Calculated properties

Within r2SCAN, a substitutional Mn impurity at the Hf site (MnHf) in cubic Hf₃N₄ (space group I-43d) (16.7% Mn-doped) is found to have a theoretical widest gap near the Fermi level of 0.493 eV and a theoretical gap between filled and empty levels of 0.493 eV. Experiment gives undoped Hf3N4 (cubic (c-Hf3N4), I-43d) a band gap of 1.8 eV.
Within HSE06, a substitutional As impurity at the S site (AsS) (6-fold site) in orthorhombic Ba1 Cu1 S3 Sc1 (space group Cmcm) (substitution level 1/18) (remark: doubtful: it includes the strain energy of another functional's geometry) is found to have a substitution energy of 3.10 eV.
orthorhombic Ba1 O3 Sn2 (space group Cmcm) was studied in AM05, where its electron effective mass equals 0.21 electron masses.
Within evGW0@r2SCAN, a substitutional Cl impurity at the S site (ClS) (next to 3 Cu and 1 Si) in monoclinic Cu2 S3 Si1 (space group Cm) (substitution level 1/18) is found to have a theoretical widest gap near the Fermi level of 0.875 eV and a theoretical gap between filled and empty levels of 0.875 eV. As measured, undoped Cu2 S3 Si1 (Cc) has a band gap of 2.56 eV (powder).
A 2D slab of monoclinic S5 Se5 Sn4 Ta1 (space group Cm) (2 monolayers) was studied in HSE06+D3(BJ) (remark: doubtful), where its work function equals 5.45 eV.
LaYSc2Pt4 (space group P4/mmm) was studied in PET-MAD-S 1.6 (machine-learned potential), where its volume equals 20.1 Å³ per atom.
A neutral Fe vacancy defect (VFe) in cubic Co4 Fe1 Zr1 (space group F-43m) (24-atom host supercell) was studied in r2SCAN+rVV10, where its density of states within about 0.4 eV of the Fermi level equals 0.939 states/eV per atom, its spin polarisation near the Fermi level equals -60.45 %, its net spin moment of the cell equals 31.3 μB and its largest spin moment on one atom equals 3.131 μB.
Within PBEsol, a neutral Ta antisite on the Zn site (TaZn) (next to 12 Zn) in cubic Ta1 Zn7 (space group Fm-3m) (supercell size: 32 atoms, chemical potential limit: Ta-rich) (remark: doubtful) is found to have a formation energy of -0.30 eV.
The (11-20) face of rhombohedral Hf2 N3 Nb1 Zr1 (space group R3m) (t_film = 7.9 Å) was studied in r2SCAN+rVV10+SOC, where its density of states within about 0.2 eV of the Fermi level equals 0.516 states/eV per atom.
A neutral B interstitial (Bᵢ) in trigonal Al11 Co1 (space group P-3m1) (48-atom host supercell) was studied in MS0 (remark: doubtful), where its net spin moment of the cell equals 3.866 μB.
The (11-20) face of trigonal Ba1 O6 Pt1 Ru1 (space group P312) (t_film = 7.9 Å) was studied in r2SCAN, where its electron affinity equals 5.27 eV.
Within BEEF-vdW, a substitutional Sn impurity at the Ni site (SnNi) in ε-Ni₃N (substitution level 1/18) is found to have a density of states within about 0.4 eV of the Fermi level of 0.586 states/eV per atom.
Within rev-vdW-DF2, a substitutional Ag impurity at the Pt site (AgPt) in tetragonal Cr1 Pd6 Pt1 (space group P4/mmm) (substitution level 1/4) (remark: doubtful: it includes the strain energy of another functional's geometry) is found to have a substitution energy of 0.04 eV.
Within HSEsol, the (001) face of tetragonal ordered Zr₀.₂Ti₀.₈ (space group I4/m) (t_film = 8.3 Å) (remark: doubtful: it includes the strain energy of another functional's geometry) is found to have a surface energy of 1.83 J/m².
Within HSE06, Nb2MoRu4Ag (space group P4/mmm) is found to have a density of states within about 0.4 eV of the Fermi level of 0.554 states/eV per atom.
The (110) face of tetragonal Al1 Co2 Ir1 (space group P4/mmm) (t_film = 7.4 Å) was studied in r2SCAN+rVV10, where its work function equals 4.73 eV.